DFT results

Task: estimate the SevenNet-0 (machine-learned potential) result for MgAlCH [P4/mmm] (uniaxial [110] strain of -1.5%) (remark: doubtful: it relaxed to a cell whose proportions differ from the given one's by over 8%; without LO-TO splitting).
Answer: ω_max(Γ) 1186 cm⁻¹

Task: estimate the PET-OMat-S (machine-learned potential) result for As4Si3 [P-43m].
Answer: arithmetic mean of the Voigt and Reuss shear moduli 40.06 GPa, polycrystalline Young's modulus (Hill) 96.77 GPa, elastic constant C11 90.22 GPa, elastic constant C12 37.72 GPa, elastic constant C44 53.18 GPa and νH 0.208

In the lab, MoTe2 (P21/m) shows a = 6.32, b = 3.469, c = 13.86 Å (1T' monoclinic, single crystal, 300 K, single-crystal X-ray diffraction, on the paper's own axes) and a density of 7.67 g/cm³ (β, monoclinic).
Q: What does PBE+D3(BJ) give for MoTe2 [P2_1/m]?
A: The cell length a is 6.335 Å, the cell length b is 3.470 Å, the lattice constant c is 13.27 Å, the theoretical density is 8.018 g/cm3, the mean distance to the closest neighbouring atom is 2.729 Å and the angle β between the conventional lattice vectors a and c is 94.00 degrees.

Q: What does DFT (LDA) give for PbSi4C7 [P-6]?
A: The cell volume per atom is 13.4 Å^3/atom.

Task: estimate the hybrid DFT (HSE06) result for Ge5Si4Sn [Cm] (uniaxial [001] strain of +0.8%).
Answer: calculated band gap Eg 0.93 eV

In the lab, TaVO5 (Pnma) shows a volume of 16.19 Å³/atom (diffraction).
Q: What does PET-OMat-S (machine-learned potential) give for TaVO5 [P2/m]?
A: The cell volume per atom is 13.3 Å^3/atom.

Task: estimate the GW (G0W0 from PBE) result for Al5As2P3 [R3m].
Answer: calculated band gap Eg 2.05 eV

Q: What does DFT-PBEsol give for rhombohedral Bi [R-3m] (-0.75% biaxial strain in the (0001) plane)?
A: The strain perpendicular to the (0001) plane is 0.869 %.

Task: estimate the DFT (LDA) result for Ni3Sb2Sn2 [C2/m].
Answer: cell volume per atom 17.3 Å^3/atom

When PbNb0.5Fe0.5O3 (alloy, rhombohedral perovskite, R3m) is measured, the density is 8.47 g/cm³ (ceramic, 298 K, X-ray density, X-ray diffraction).
Task: estimate the DFT-PBEsol result for FeNbO6Pb2 [Pmm2] ((010)-layered antiferromagnetic order).
Answer: theoretical density 8.704 g/cm3 and mean distance to the closest neighbouring atom 2.054 Å

Task: estimate the DFT (LDA) result for GeSiTa [P4mm].
Answer: near-Fermi-level density of states (DOS, window half-width ≈ 0.4 eV) 0.278 states/eV per atom

Task: estimate the DFT (LDA) result for Pd2AuHg [Fm-3m].
Answer: near-Fermi-level density of states (DOS, window half-width ≈ 0.2 eV) 0.295 states/eV per atom and average Fermi velocity 8.102 10⁵ m/s

Task: estimate the PET-MAD-S 1.6 (machine-learned potential) result for MgSe2Zn [P-4m2] (-0.5% (100) biaxial strain).
Answer: lowest Γ-point phonon frequency excluding acoustic modes (imaginary reported as negative) 77.89 cm⁻¹

Task: estimate the MACE-MPA-0 (machine-learned potential) result for C3Hf2NZr2 [R3m] (uniaxial [0001] strain of +0.75%).
Answer: cell volume per atom 12.7 Å^3/atom

Task: estimate the DFT (LDA) result for Au4Cu3PdSn4 [C2/m] (uniaxial [001] strain of -1.2%).
Answer: cell volume per atom 17.4 Å^3/atom

Q: What does rSCAN give for Mg2CdGe3O6 [Cm]?
A: The conduction-band effective mass is 0.52 m₀.